In the lab, Ga2S3 (Cc) shows a volume of 21.34 Å³/atom (294 K, diffraction). r2SCAN+D3(BJ) gives gallium sesquisulfide [C2/m] a volume of 22.5 Å³ per atom.

r²SCAN gives K2 Mg1 Sn1 Te4 [I-42m] a volume of 34.9 Å³ per atom.

GGA-PBEsol predicts that Co1 Si1 Ta1 [F-43m] has a volume of 14.4 Å³ per atom.

BEEF-vdW gives Ag1 Ga1 S1 Te1 [Cc] a volume of 27.2 Å³ per atom.

PET-MAD-S 1.6 (machine-learned potential) predicts that ordered Cd0.25Zn0.75S [Amm2] (+1.6% biaxial strain in the (001) plane) has a volume of 21.2 Å³ per atom.

r2SCAN+D4 predicts that Ag1 Ga4 In1 S4 Se4 [P-42m] has a volume of 23.7 Å³ per atom.

SevenNet-l3i5 (machine-learned potential) gives ordered Sn0.125Ge0.25Si0.625 [R3m] a volume of 22.9 Å³ per atom.

PET-MAD-S 1.6 (machine-learned potential) predicts that Ga3BP4 [Amm2] has a volume of 17.9 Å³ per atom.

GGA-PBEsol gives Au1 P1 Sr2 [R-3m] a volume of 30.1 Å³ per atom.

r²SCAN gives aluminium monotelluride [Fm-3m] a volume of 24.9 Å³ per atom.

HSE06 predicts that HfSn2O6 [P-31m] has a volume of 12.1 Å³ per atom.

SevenNet-l3i5 (machine-learned potential) predicts that Ce1 O4 Sn1 [P4/mmm] (-4.5% biaxial strain in the (001) plane) has a volume of 11.8 Å³ per atom.

In the lab, PtB (P63/mmc) shows a volume of 9.91 Å³/atom (diffraction). TM predicts that platinum monoboride [P4/nmm] has a volume of 11.2 Å³ per atom.

GGA-PBEsol predicts that In1 Pd1 [P6_3/mmc] has a volume of 19.8 Å³ per atom.

In the lab, unstrained NbIr (P4/mmm) shows a volume of 15.66 Å³/atom (diffraction). PET-OMAD-S (machine-learned potential) gives CuAu-type NbIr (-1.5% uniaxial strain along [100]) a volume of 15.5 Å³ per atom.

As measured, In1 Zr3 (Pm-3m) has a volume of 22.18 Å³/atom (diffraction). LDA predicts that In1 Zr3 [P6_3/mmc] has a volume of 21.0 Å³ per atom.